CdPb₂SrF₈ in Pmmm | r2SCAN with spin–orbit coupling | VB spin splitting 0.00 meV | k-linear spin-splitting coefficient of the valence band 0.00 eV Å | conduction-band spin splitting 0.00 meV | coefficient α of the linear-in-k spin splitting in the conduction band 0.00 eV Å
Cu₂CaSrO₄ in I4/mmm | r2SCAN | elastic constant C11 344 GPa | elastic constant C12 95.0 GPa | elastic constant C13 42.7 GPa | elastic constant C33 186 GPa | elastic constant C44 49.4 GPa | elastic constant C66 75.5 GPa
UTl₂KI₆ in R3 | r2SCAN+U | effective mass of electrons 2.80 m0
Y₂Ba₉Si₆O₂₄ in R3̄ | r2SCAN | K0 80 GPa
CoNiCaF₆ in P4₂nm | r2SCAN+U | first-neighbor distance r(Ni–F) 2.02 Å | first-neighbor distance r(Co–F) 2.04 Å | first-neighbor distance r(Ca–F) 2.20 Å
U₂LaNa₃N₆ in C2/m | r2SCAN | average QTAIM atomic volume of Na 9.4 Å^3 | average QTAIM atomic volume of La 20.2 Å^3 | average QTAIM atomic volume of U 16.1 Å^3 | average QTAIM atomic volume of N 17.8 Å^3
cesium aluminum tungstate in P3̄m1 | r2SCAN with spin–orbit coupling | VB spin splitting 0.00 meV | k-linear spin-splitting coefficient of the valence band 0.00 eV Å | conduction-band spin splitting 0.00 meV | coefficient α of the linear-in-k spin splitting in the conduction band 0.00 eV Å
Ga₂MnZr₂ in P4/mbm | r2SCAN | 4p-projected electron count per Ga site in the occupied bands 2.5 | band center ε_4p − EF of occupied Ga states -2.56 eV
Al₂Co₃Hf in P4/mmm | r2SCAN | DOS at the Fermi level (SOC included) 0.29 per eV per atom | atomization energy per atom with SOC 4.95 eV atom⁻¹
IrYSi₂ in Cmcm | r2SCAN | spectral reflectance R(λ) at 450 nm 42 % | spectral reflectance R(λ) at 550 nm 54 % | spectral reflectance R(λ) at 633 nm 55 % | spectral reflectance R(λ) at 650 nm 55 %
PdYSi₃ in I4mm | r2SCAN | imaginary part of the interband dielectric function at 0.5 eV 59 | imaginary part of the interband dielectric function at 0.75 eV 33 | imaginary part of the interband dielectric function at 1 eV 29 | imaginary part of the interband dielectric function at 1.25 eV 31 | imaginary part of the interband dielectric function at 1.5 eV 30 | imaginary part of the interband dielectric function at 2 eV 23
Ti₃CSb in Cmcm | r2SCAN | average QTAIM atomic volume of Ti 11.2 Å^3 | average QTAIM atomic volume of C 14.2 Å^3 | average QTAIM atomic volume of Sb 28.7 Å^3
C₁₆H₆AuCuF₁₀N₂ in P1 | r2SCAN+rVV10 | elastic constant C24 10.3 GPa | elastic constant C25 -4.2 GPa | elastic constant C26 -0.9 GPa | elastic constant C34 3.3 GPa | elastic constant C35 -3.7 GPa | elastic constant C36 0.6 GPa
K₂FrAs in Fm3̄m | r2SCAN+rVV10 | 3p-projected electron count per K site in the occupied bands 6.0 | centroid of the occupied K 3p PDOS (E_VBM = 0) -15.02 eV | 4s-projected electron count per As site in the occupied bands 1.8 | centroid of the occupied As 4s PDOS (E_VBM = 0) -8.37 eV | 4p-projected electron count per As site in the occupied bands 4.8 | centroid of the occupied As 4p PDOS (E_VBM = 0) -0.38 eV
C₁₃H₉ClCu₂N₄ in P1̄ | r2SCAN+rVV10 shifted to the HSE06 gap | n(589 nm) at 50° from the a axis 1.70 | refractive index at 589 nm for light polarized at 25° to b 2.06 | refractive index at 589 nm nearly normal to the ab plane 2.44
MnSrAsO₆ in P312 | r2SCAN+U | principal component of the electric field gradient at the oxygen site 7.29 ×10²¹ V/m² | EFG asymmetry parameter η at the O site 0.80 | abs(CQ) for O 4.51 MHz | O NQR frequency ν_NQR (highest line) 1.23 MHz
PdSO4 in P42/m | r2SCAN | average QTAIM atomic volume of Pd 20.0 Å^3 | average QTAIM atomic volume of S 3.5 Å^3 | average QTAIM atomic volume of O 14.6 Å^3
AuPSe in Pca2₁ | r2SCAN+rVV10 | K0 47 GPa
ZnAu₃Ca₂Ge₄ in P4̄m2 | r2SCAN | PDOS(EF) of calcium 3d orbitals per eV per atom of Ca 0.19 | PDOS(EF) of gold 5d orbitals per eV per atom of Au 0.11 | PDOS(EF) of zinc 3d orbitals per eV per atom of Zn 0.013 | PDOS(EF) of germanium 4s orbitals per eV per atom of Ge 0.051 | PDOS(EF) of germanium 4p orbitals per eV per atom of Ge 0.44
one-dimensional long-period superstructure Cu₃Pd in P4/mmm | r2SCAN | mean Bader effective charge QB of Pd -0.40 e | mean Bader effective charge QB of Cu 0.13 e
V₃Sb₄ in C2/m | r2SCAN | magnetic moment per atom 0.0 μB/atom
KFr₂SbBr₆ in Fm3̄m | r2SCAN+rVV10 | 3p-projected electron count per K site in the occupied bands 6.0 | centroid of the occupied K 3p PDOS (E_VBM = 0) -12.44 eV | 5s-projected electron count per Sb site in the occupied bands 2.0 | centroid of the occupied Sb 5s PDOS (E_VBM = 0) -7.26 eV | 5p-projected electron count per Sb site in the occupied bands 2.1 | 4p-projected electron count per Br site in the occupied bands 5.6
Zn₄K₃RbBr₁₂ in R32 | r2SCAN+rVV10 | first-neighbor distance r(Zn–Br) 2.31 Å | first-neighbor distance r(K–Br) 3.19 Å | first-neighbor distance r(Rb–Br) 3.54 Å
Eu2SnBr6 in R-3m | r2SCAN+rVV10 | site-resolved magnetic moment (Eu) 6.88 μB
Fe₃Mg₂Sb in R3̄m | r2SCAN | DOS at the Fermi level (SOC included) 0.71 per eV per atom
MgFe₂O₉P₂ in Pnma | r2SCAN+U | principal component of the electric field gradient at the magnesium site 0.45 ×10²¹ V/m² | EFG asymmetry parameter η at the Mg site 0.18 | abs(CQ) for Mg 2.14 MHz | Mg NQR frequency ν_NQR (highest line) 0.638 MHz
GaWFe₂ in Fm3̄m | r2SCAN | CIELAB lightness 77 | a* value 1 | b* 0.00 | chroma C* 1
potassium metaaluminate in Pbca | r2SCAN | V/N 14 A^3/atom; vs lab value: volume = 14.35 Å³/atom (diffraction)
NpSrNaBr₆ in P3̄1c | r2SCAN+rVV10 | V/N 34 A^3/atom
PaY₂NaS₆ in R3 | r2SCAN+rVV10 | V/N 25 A^3/atom
Zn4In2O7 in P63/mmc | r2SCAN | 3d-projected electron count per Zn site in the occupied bands 9.9 | centroid of the occupied Zn 3d PDOS (E_VBM = 0) -4.36 eV | 5s-projected electron count per In site in the occupied bands 0.5 | centroid of the occupied In 5s PDOS (E_VBM = 0) -5.16 eV | 5p-projected electron count per In site in the occupied bands 0.7 | centroid of the occupied In 5p PDOS (E_VBM = 0) -3.57 eV
CH₂CoO₃ in R3̄ | r2SCAN+U+rVV10 | formation energy from the elements -1.1 eV atom⁻¹